Y2InN3 (#164), neutral Y-on-In antisite defect, supercell of 24 atoms / DFT (r2SCAN) / average outward displacement of the defect's nearest neighbors: 0.014 Å / maximum atomic displacement in the host lattice: 0.040 Å
Ga3As2Sb (Imm2), (010) surface, 12.4 Å film / DFT-PBEsol / valence band maximum below the vacuum level: 4.55 eV
ordered Ge0.5Si2.5N4 (#82), neutral vacant N site (next to 1 Ge and 2 Si), supercell of 28 atoms / DFT-PBE / average outward displacement of the defect's nearest neighbors: -0.085 Å / maximum atomic displacement in the host lattice: 0.346 Å
A-type yttria, N substituting for O (6-fold site), 16.7% N substitution / DFT-PBEsol / net μ_spin per cell: 1 μ_B / largest on-site spin moment: 0.699 μ_B
corundum-type indium(III) sulfide / DFT-PBEsol / average volume per atom: 22.0 Å³ per atom [measured: volume = 21.83 Å³/atom (diffraction)]
Hf3S4Se2 (C2/m) / PET-OMAD-S+D3(BJ) (machine-learned potential) / lowest optical-branch frequency at the BZ center (negative for an imaginary mode): 55.39 1/cm
hexagonal antiperovskite Ba3NBi, (10-10)-oriented surface, t_film = 13.5 Å / DFT-PBE / E_surf: 0.37 J m⁻²
trigonal tellurium (#152), (0001)-oriented surface, t_film = 9.9 Å / HSE06+D3(BJ) / electron work function: 4.46 eV [measured: Te (P3121): work function = 4.95 eV]
rock salt magnesia, neutral vacant O site, Mg-rich limit, 54-atom supercell / DFT-PBE (remark: doubtful: it includes the strain energy of another functional's geometry) / defect formation energy: 1.61 eV
ordered ZnS0.5Se0.5 (#156), P substituting for Se (site 3 of 3), 11.1% P substitution / AM05 / calculated energy of the lowest unoccupied state relative to the highest occupied state: 0.000 eV
KLaSiS4 (#11), Y substituting for La, 1 out of 4 / DFT-PBEsol / calculated largest gap near E_F: 2.474 eV / calculated energy of the lowest unoccupied state relative to the highest occupied state: 2.474 eV
IrPd (P4/mmm) / DFT-PBE (remark: doubtful) / mean carrier speed at the Fermi energy: 3.899 10⁵ m/s